DFT results

[PBE+SOC] CsLiSO [P3m1] (remark: doubtful): directionally averaged hole effective mass (harmonic mean) = 6.258 m0
[r2SCAN+D4] Al₄SbPS₃ [P-6m2], under 2 GPa: V/N = 20.0 A^3/atom
[DFT (PBE)] VNbC₂ [P4/mmm]: D(E) averaged from about 0.2 eV below to about 0.2 eV above E_F = 0.526 states/eV per atom, average Fermi velocity = 4.974 10⁵ m/s, Voigt–Reuss–Hill shear modulus = 204.4 GPa, modulus of elasticity (Hill average) = 498.3 GPa, C11 = 558.5 GPa, C12 = 208.2 GPa
[WC] GeSb₂S₄, freestanding sheet, fixed GeSb₂Se₄ cell (remark: doubtful): D(E) averaged from about 0.2 eV below to about 0.2 eV above E_F = 0.139 states/eV per atom
[vdW-DF-C09] Li₂Sn [Fm-3m]: minimum optical phonon frequency ω_min at the Γ point (imaginary modes negative) = 297.6 cm-1
[DFT (r2SCAN)] PbSrFeBiO₆ [F-43m] (remark: not the ground state; doubtful): D(E) averaged from about 0.2 eV below to about 0.2 eV above E_F = 0.075 states/eV per atom, spin polarization near E_F = 30.28 %
[GW (G₀W₀@PBE)] B₃P₂As [I-4m2]: computed energy band gap = 1.80 eV
[Stillinger-Weber (force field)] wurtzite mercury sulfide [P6₃mc], uniaxial [11-20] strain of -2.4% (remark: without LO-TO splitting): maximum zone-center phonon frequency (no LO-TO splitting) = 353 cm-1 [measured: unstrained HgS (P3121): highest zone-centre phonon 342 cm⁻¹ (Raman and infrared spectroscopy)]
[DFT (PBEsol)] sodium bismuth titanate [P4/mmm]: lattice constant a = 3.853 Å, c lattice constant = 7.753 Å, calculated density = 6.112 g/cm³, avg. NN distance r_NN = 2.075 Å [measured: Na0.5Bi0.5TiO3 (alloy, rhombohedral perovskite, R3c): density 6.01 g/cm³ (ceramic, X-ray density, powder XRD Rietveld)]
[DFT (PBEsol)] TaNb₂C₃ [P-6m2], under biaxial strain of +2.4% in the (0001) plane, other dimensions fixed: avg. NN distance r_NN = 2.179 Å, shortest Nb–X distance (X in the first shell) = 2.179 Å, longest center-to-vertex distance in the Nb coordination polyhedron = 2.203 Å
[PET-MAD-S 1.6 (machine-learned potential)] RuCS [Pmn2₁], (100) biaxial strain, ε = -3.6%: E_strain = 59.80 meV atom⁻¹, mean in-plane stress σ_∥ (positive = tensile) = -24.93 GPa
[CHGNet 0.3.0+D3(BJ) (machine-learned potential)] Hg2SSe [R3m]: V/N = 27.5 A^3/atom
[DFT (LDA)] B2 cobalt aluminide [Pm-3m]: V/N = 10.9 A^3/atom
[rSCAN] PtCo₃Ge₂Si₂ [Pm], under 6 GPa (remark: doubtful: the average over energy may be far from the value at the Fermi level itself, and can even change the other way): D(E) averaged from about 0.2 eV below to about 0.2 eV above E_F = 0.331 states/eV per atom
[HSE06@PBE] ordered Ge₁.₅Si₁.₅N₄ [Pm], under biaxial strain of +2.4% in the (100) plane, other dimensions fixed: computed energy band gap = 3.84 eV
[SevenNet-l3i5 (machine-learned potential)] Si₂HfCN₂ [P3m1] (remark: without LO-TO splitting): maximum zone-center phonon frequency (no LO-TO splitting) = 833 cm-1
[PET-MAD-S 1.6+D3(BJ) (machine-learned potential)] ordered Sn₀.₂₅Ge₀.₇₅ [P-6m2], (0001) biaxial strain, ε = -1%: V/N = 25.4 A^3/atom
[DFT (PBE)] TaAsCl [P-3m1] (remark: doubtful: it includes the strain energy of another functional's geometry): E_f = -0.42 eV/atom
[MS2] ordered Al₀.₅In₀.₅N [Cm], fixed InGaN₂ cell: computed energy band gap = 0.98 eV [measured: Al0.5In0.5N (alloy, wurtzite, P63mc): optical gap 2.56 eV (film, sputtered on sapphire, degenerate n-type 10^20-10^21 cm-3, Burstein-Moss shifted)]
[PET-MAD-S 1.6+D3(BJ) (machine-learned potential)] YIn₂N₃ [P-3m1]: K_0 = 173 GPa
[DFT (PBEsol)] PtAg2Au3 [P4mm]: electronic DOS g(E_F) = 0.346 states/eV per atom
[DFT (LDA)] ordered Sn₀.₂₅Ge₀.₇₅S₀.₂₅Se₀.₇₅ [Pm]: computed direct band gap = 0.746 eV
[PBE+D3(BJ)] ordered W₀.₅Mo₀.₅SSe [P3m1], (0001) biaxial strain, ε = +2.4% (remark: doubtful): low-frequency dielectric constant = 13.5
[hybrid DFT (HSE06)] ordered ZnS₀.₂₅Se₀.₇₅ [Cm]: computed energy band gap = 2.86 eV